First-principles data

compound, space group, theory, result, experiment
Ge₃N₄, P31c, "r2SCAN with the gap of HSE06, with independent particles", k_film(532 nm) 0.00; film refractive index at 532 nm 2.15, -
Ti8O13, P-1, r2SCAN+U+rVV10, site magnetic moment (max.) 0.68 μ_B; magnetic polarization J 0.31 T; ferromagnetic stabilization energy relative to the lowest competing magnetic order 2 meV per magnetic atom, -
monoclinic AlNbO₄, C2/m, a fit to the RPA's screening (on r2SCAN's bands), inverse screening length 1.39 Å⁻¹, -
BeGeN₂, Pna2₁, HSE06, calculated energy gap 5.03 eV, "BeGeN2 (Pmc21): band gap 4.9 eV (powder, diffuse reflectance)"
Mg3SeS2, Cc, r²SCAN, density ρ 2.52 g cm⁻³; signed distance to the hull of all other phases (positive above) 25 meV atom⁻¹; cohesive energy (E_coh) 3.84 eV/atom, -
Na₂O₉Sn₄, P3̄c1, Boltzmann equation in r2SCAN+rVV10, "coherence fraction κ_C/(κ_P + κ_C) at 300 K from r2SCAN BTE calculations 4.47 %; lattice thermal conductivity anisotropy κ_max/κ_min at 300 K (dispersion-corrected r2SCAN) 1.03; smallest principal value of the lattice thermal conductivity tensor at 300 K from r²SCAN with van der Waals interactions 9.44 W/m-K; mean fractional phonon linewidth ⟨Γ/ω⟩ at T = 300 K from vdW-corrected r²SCAN 1.6 %; r2SCAN BTE lattice thermal conductivity at 300 K, averaged over x, y and z 9.64 W/m-K", -
BeIn₂Te₄, I4̄, r2SCAN+rVV10, total magnetic moment per atom 0.00 Bohr magnetons per atom, -
Cu₂K₂S₄Th, C2/m, HSE06, calculated E_g^dir 2.09 eV; density ρ 4.45 g cm⁻³; signed distance to the hull of all other phases (positive above) 2 meV atom⁻¹, "optical gap 2.17 eV (at an unstated temperature, by optical spectroscopy)"
CN₄Ti₅, R3̄m, "r2SCAN+DMFT at 600 K with no U on the anions, paramagnetic, from the conductivity under 0.5 eV", plasma energy ħω_p from σ_1(ω) below 0.5 eV in dynamical mean-field theory 6.52 eV, -
BeCa₂O₇Si₂, P4̄2₁m, "r2SCAN, under hydrostatic pressure", B (hydrostatic compression) 117 GPa, -
Au2Cd3In, P3m1, r²SCAN, total magnetic moment per atom 0.00 Bohr magnetons per atom, -
Cd₄STe₃, P4̄m2, r2SCAN+rVV10, B_0 47 GPa, -
CuFeIrS4, Imma, r²SCAN, width of the spectral range with hyperbolic behavior 0.00 eV; C* (CIE L*C*h) 3; L* 66; red–green coordinate a* -2; CIE 1976 colour parameter b* -2; integrated solar absorptance A_sol of an optically flat surface 61 %, -
BaSiZn, P6₃/mmc, "a learned potential, harmonic, on a structure that the potential relaxed and DFT didn't", "frequency of the softest zone-centre optic mode with a machine-learning interatomic potential (negative when imaginary) 70 cm⁻¹; ML-potential frequency of the top Gamma-point phonon excluding the LO shift 261 cm⁻¹; minimum phonon frequency over cell-doubling q-points with a machine-learned interatomic potential (negative values denote imaginary frequencies) 43 cm⁻¹; MLIP minimum phonon frequency ω_min (negative if imaginary, otherwise 0) 0 cm⁻¹; maximum phonon frequency (machine-learning potential) 292 cm⁻¹; ⟨ω_ph⟩ (ML potential) 144 cm⁻¹", -
CdGaSSb(130), Pmn2₁, r²SCAN, surface energy γ 0.42 J/m^2, -
N₂OTi₆, P3̄1m, "r2SCAN, harmonic", maximum phonon wavenumber at the r2SCAN level 577 cm⁻¹; DFT (r2SCAN) frequency of the lowest-lying period-doubling lattice mode (imaginary taken as negative) 82 cm⁻¹; ratio of the frequencies just above and just below the lowest phonon gap in r2SCAN (1 for a gapless spectrum) 1.14; harmonic ρc_v(298 K) from r2SCAN 2.689 MJ/(m³·K), -